Calculated properties

hybrid DFT (HSE06) run on Bi₈GaB₂₃S₄₈ [P1] finished: calculated band gap = 2.97 eV
hybrid DFT (HSE06) run on RuAsP [Pmn2₁] finished: calculated band gap = 1.03 eV; vs experiment: RuAsP (phase not stated): band gap 0.8 eV
DFT-PBE run on Na₂Li₃Cu₂Ge₂ [P3̄m1] finished: calculated band gap = 0.00 eV
hybrid DFT (HSE06) run on Ag₂PdCl₄ [P4/mmm] finished: calculated band gap = 2.00 eV
an optimally tuned hybrid with spin-orbit coupling run on Li₂SrTa₂O₇ [I4/mmm] finished: calculated band gap = 4.35 eV; vs experiment: band gap 3.9 eV (powder, diffuse reflectance)
hybrid DFT (HSE06) run on RbGeBr₃ [Cc] finished: calculated band gap = 2.02 eV; vs experiment: RbGeBr3 (perovskite): band gap 2.74 eV
hybrid DFT (HSE06) run on TlBa₂TaO₆ [I4/m] finished: calculated band gap = 3.78 eV
vdW-DF3-opt2 run on LiW₂N₄H₃ [P3m1] finished: calculated band gap = 0.85 eV
DFT (r2SCAN) run on BaGaH₅ [P6₃mc] finished: calculated band gap = 3.10 eV
hybrid DFT (HSE06) run on NaScH₄ [P4/mmm] finished: calculated band gap = 0.00 eV
hybrid DFT (HSE06) run on CsInSn2Te6 [P1] finished: calculated band gap = 1.80 eV
r²SCAN+rVV10 run on Bi(BF₄)F₂ [P2₁] finished: calculated band gap = 5.80 eV
hybrid DFT (HSE06) run on KP₇ [P2₁/m] finished: calculated band gap = 1.73 eV
r²SCAN+rVV10 run on SrBeSi [P6̄m2] finished: calculated band gap = 0.00 eV
r²SCAN+rVV10 run on SbOF [P2₁] finished: calculated band gap = 3.75 eV
hybrid DFT (HSE06) run on RbCuSe [P6₃/mmc] finished: calculated band gap = 1.33 eV